Task: estimate the GGA-PBEsol result for CoPdSi4 [R-3m, rhombohedral].
Answer: formation energy -0.44 eV/atom

When unstrained CW (P-6m2) is measured, the volume is 10.38 Å³/atom (300 K, diffraction).
Q: What does HSEsol give for α-CW (uniaxial strain ε = +2.4% along [1-100])?
A: The volume is 10.3 Å³/atom.

Task: estimate the GGA-PBEsol result for ScCu3P2 [P-3m1] (on the lattice of YCu3P2).
Answer: density of states within about 0.2 eV of the Fermi level 0.108 states/eV per atom, shear modulus (Hill average) 20.78 GPa, Young's modulus (Hill average) 58.21 GPa, elastic constant C11 190.3 GPa, elastic constant C12 96.83 GPa and elastic constant C13 59.80 GPa

Q: What does CHGNet 0.3.0 (machine-learned potential) give for BrLaNiO6 [P312, trigonal] (remark: not the ground state)?
A: The bulk modulus is 129 GPa.

Q: What does r²SCAN give for WNb10 [C2/m] (on the lattice of WMo10)?
A: The theoretical band gap is 0.00 eV.

Q: What does HSE give for ordered Si0.5Sn0.5 [P4122, tetragonal] (shear strain of +5.4% between the [100] and [001] directions)?
A: The theoretical smallest direct gap is 0.215 eV, the energy relative to the unstrained cell is 13.07 meV/atom and the shear stress is 3.000 GPa.

Task: estimate the r2SCAN+SOC result for half-Heusler ErPtSb.
Answer: magnetic moment 0.96 μB/atom

Q: What does rVV10 give for Br4C4S3 [P-1, triclinic] (cell parameters taken from C4Cl4S3)?
A: The shear modulus (Hill average) is 10.74 GPa, the Young's modulus (Hill average) is 28.69 GPa and the Poisson's ratio (Hill average) is 0.335.

Q: What does r2SCAN+rVV10 give for NbPtS6Sn [P3m1, trigonal] (shear strain of +3.38% between the [1-100] and [11-20] directions)?
A: The density of states within about 0.2 eV of the Fermi level is 0.255 states/eV per atom, the energy relative to the unstrained cell is 4.438 meV/atom and the shear stress is 2.058 GPa.

Task: estimate the r²SCAN result for Sc3Ag2Hg [P4/mmm].
Answer: density of states within about 0.2 eV of the Fermi level 0.646 states/eV per atom

Q: What does LAK give for Cs2In3I2Br3 [C2/m] (remark: doubtful: it includes the strain energy of another functional's geometry)?
A: The formation energy is -1.35 eV/atom.

Q: What does r2SCAN+rVV10 give for BiPS6Sn [R3, rhombohedral] (biaxially strained by +1.5% in the (0001) plane)?
A: The theoretical smallest direct gap is 1.039 eV.

Experiment gives unstrained InRh (Pm-3m) a volume of 16.32 Å³/atom (diffraction).
Q: What does r2SCAN+rVV10 give for CsCl-type InRh [Pm-3m, cubic] (uniaxial strain ε = +1.5% along [111])?
A: The volume is 16.5 Å³/atom.

Task: estimate the GGA-PBEsol result for Ru4Rh3Co [Pm].
Answer: lattice constant a 4.630 Å, lattice constant b 2.673 Å, lattice constant c 8.453 Å, density 12.26 g/cm³, mean distance to the nearest neighbour 2.594 Å and β of the conventional cell 90.01 °

Task: estimate the r²SCAN result for PdPt5 [C2/m].
Answer: shortest distance from Pt to its first shell of neighbours 2.764 Å and longest distance from Pt to its first shell of neighbours 2.811 Å

Task: estimate the mBJ result for CrSi2 [Fddd, orthorhombic] (shear strain of +2.25% between the [010] and [100] directions).
Answer: median energy of the optical transitions 2.472 eV

Task: estimate the r²SCAN result for antiperovskite InNSc3 (pressure: 4.5 GPa).
Answer: density of states within about 0.2 eV of the Fermi level 0.457 states/eV per atom

When O2Sn (P42/mnm) is measured, the volume is 11.92 Å³/atom (diffraction).
Q: What does BEEF-vdW give for O2Sn [I-42d, tetragonal]?
A: The volume is 22.7 Å³/atom.

Q: What does GGA-PBEsol give for SrCo2O3 [Cmmm] (+2.25% shear strain between [001] and [010]) (remark: doubtful)?
A: The magnetic moment is 0.45 μB/atom.

Q: What does MS-B86bl give for AsBBaIr2 [I4mm, tetragonal] (shear strain of +1.8% between the [110] and [001] directions)?
A: The density of states within about 0.2 eV of the Fermi level is 0.277 states/eV per atom, the energy relative to the unstrained cell is 0.779 meV/atom and the shear stress is 0.716 GPa.

Q: What does PET-MAD-S 1.6 (machine-learned potential) give for Cs4KP2Rb [P-6m2, hexagonal]?
A: The shear modulus (Hill average) is 4.36 GPa, the Young's modulus (Hill average) is 11.72 GPa, the elastic constant C11 is 16.82 GPa, the elastic constant C12 is 12.24 GPa, the elastic constant C13 is 7.42 GPa and the elastic constant C33 is 25.54 GPa.

Task: estimate the HSE result for PdPtV [Fmm2, orthorhombic] (remark: doubtful: it includes the strain energy of another functional's geometry).
Answer: energy relative to the Pmmm order -7.830 meV/atom

Q: What does r2SCAN+D3(BJ) give for YInCl6 [C2/c] (remark: doubtful: it includes the strain energy of another functional's geometry)?
A: The formation energy is -2.04 eV/atom.

Q: What does rev-vdW-DF2 give for NbS2Se4V2 [P3m1, trigonal] (collinear AFM, moments changing sign from one (11-20) plane to the next)?
A: The mean distance to the nearest neighbour is 2.481 Å.

Q: What does EAM (force field) give for Ag8Co [I4/mmm, tetragonal] (remark: not the ground state)?
A: The bulk modulus is 112 GPa.

When unstrained NW (hexagonal, P-6m2) is measured, the density is 15940 kg/m³.
Task: estimate the r²SCAN result for NW [P63mc, hexagonal] (biaxially strained by -0.8% in the (0001) plane).
Answer: lattice constant a 5.682 Å, lattice constant c 5.783 Å, density 16.25 g/cm³, mean distance to the nearest neighbour 2.159 Å, shortest distance from N to its first shell of neighbours 2.146 Å and longest distance from N to its first shell of neighbours 2.235 Å

Task: estimate the mBEEF result for C24H14N2O2S2 [P21/c] (remark: doubtful).
Answer: hole mass (harmonic mean over directions) 4.572 m_e

Task: estimate the HSE result for Al2CoGa [Cmcm, orthorhombic].
Answer: lowest optical phonon at the zone centre (negative if imaginary) 96.88 cm⁻¹

Q: What does GGA-PBEsol give for Li3MnPt4 [Pmmm, orthorhombic]?
A: The formation energy is -0.43 eV/atom.

Q: What does optB88-vdW give for Ca3Y [Cmmm] (at 4 GPa)?
A: The density of states within about 0.2 eV of the Fermi level is 1.655 states/eV per atom and the mean Fermi velocity is 1.588 10⁵ m/s.

Q: What does HSE06+D3(BJ) give for InTe2 [Pa-3, cubic]?
A: The theoretical band gap is 0.00 eV.

Q: What does GGA-PBEsol give for B2NbW [P1, triclinic] (P1 atomic arrangement with 60% mixed pairs) (remark: doubtful: it relaxed to a cell whose proportions differ from the given one's by over 8%)?
A: The formation energy is -0.66 eV/atom.